First-principles data

| formula | space group | measured | method | K0 [GPa] |
|---|---|---|---|---|
| Ni4 O9 Ta2 | Pbcn | - | r2SCAN meta-GGA | 186 |
| Ca1 Cl4 In2 | Pbam | - | r2SCAN meta-GGA | 11 |
| Cu1 Ti1 Zr1 | I4mm | - | r2SCAN meta-GGA | 122 |
| K3 O8 V3 | P-3m1 | - | r²SCAN+U | 60 |
| Zr2N2Se | P63/mmc | - | r2SCAN meta-GGA | 160 |
| Sr2NI | R-3m | - | r2SCAN meta-GGA | 46 |
| Ba3 N4 W1 | Pbca | - | r2SCAN meta-GGA | 49 |
| Mg2 N3 P1 | Cmc21 | - | r2SCAN meta-GGA | 162 |
| Fe1 Ge1 | C2/m | Fe1 Ge1 (cubic B20, P213): bulk modulus = 130 GPa (295 K, high-pressure synchrotron powder diffraction) | r2SCAN meta-GGA | 109 |
| Se3 Y2 | Fddd | - | r2SCAN meta-GGA | 44 |
| Ga1 Ni1 Zr1 | P-62c | - | r2SCAN meta-GGA | 153 |
| O6 Sc5 | C2/m | - | r2SCAN meta-GGA | 166 |
| Li9 Mn10 O20 | P1 | - | r²SCAN+U | 110 |
| Si1 V1 Zr1 | P4/nmm | - | r2SCAN meta-GGA | 153 |
| Nb6Co16Ge7 | Fm-3m | - | r2SCAN meta-GGA | 208 |
| Ag2 K1 Te2 | I4/mmm | - | r²SCAN+rVV10 | 29 |
| LiSrGe2 | Pnma | - | r2SCAN meta-GGA | 43 |
| Gd3 O3 Sb1 | C2/m | - | r2SCAN meta-GGA | 101 |
| Ag1 Al1 Sn1 Te4 | I-4 | - | DFT (PBEsol) | 29 |
| N8 Ti3 Y5 | R-3m | - | r2SCAN meta-GGA | 204 |
| Bi1 F5 K2 | Pnma | - | r²SCAN+rVV10 | 31 |
| Nb3 O6 Ti1 | R-3 | - | r2SCAN meta-GGA | 164 |
| F2 Hg3 S2 | I213 | - | r²SCAN+rVV10 | 48 |
| Al3 Ga1 Mn1 | Imma | - | r2SCAN meta-GGA | 85 |